Computed values

## CuFr5O2Po in P4/mmm
r2SCAN results
volume: 40.9 Å³/atom

## magnesium telluride (MgTe) in R-3m
rev-vdW-DF2 results
volume: 33.3 Å³/atom
experimental value: MgTe (P63mc): volume = 33.00 Å³/atom (diffraction)

## Ta-Mo compound TaMo3 in P2/m
r2SCAN results
volume: 16.2 Å³/atom

## ordered In0.4Ga0.6N in I-4m2, at 2 GPa
PET-OMat-S (machine-learned potential) results
volume: 13.2 Å³/atom

## Ba-Co-Ga compound Ba2CoGa in R3m
PBEsol results
volume: 33.1 Å³/atom

## ordered Rb0.5Li0.5F in Cmcm
HSE06 results
volume: 15.5 Å³/atom
experimental value: Rb0.5Li0.5F (C2/c): volume = 15.92 Å³/atom (diffraction)

## ordered PdNi2Zn0.5Cd2.5 in I4/mmm, at 3 GPa
HSE06 results
volume: 14.8 Å³/atom

## Cd-Rh-Ni-Pb compound CdRhNiPb in F-43m
SevenNet-0 (machine-learned potential) results
volume: 17.3 Å³/atom

## Sc2In2BN5 in R3m
r2SCAN results
volume: 10.7 Å³/atom

## cesium tin selenide (Cs2SnSe3) in Cmcm
PBEsol results
volume: 37.2 Å³/atom
experimental value: Cs2SnSe3 (C2/m): volume = 41.20 Å³/atom (diffraction)

## gallium aluminum arsenide (GaAl2As3) in P3m1, +2.4% biaxial strain in the (11-20) plane
LDA results
volume: 23.1 Å³/atom

## In4P2BiSb in P3m1
HSE06 results
volume: 30.9 Å³/atom

## stannite CdCu2GeSe4, +1.6% uniaxial strain along [100]
HSE12s results
volume: 23.5 Å³/atom

## Cr2NiAu3Pd2 in Fmmm
PBEsol results
volume: 14.8 Å³/atom

## HfZr4 in Immm
r2SCAN results
volume: 22.9 Å³/atom

## Zn3BeS2Se2 in Cmm2, +0.5% biaxial strain in the (001) plane
PBEsol results
volume: 19.4 Å³/atom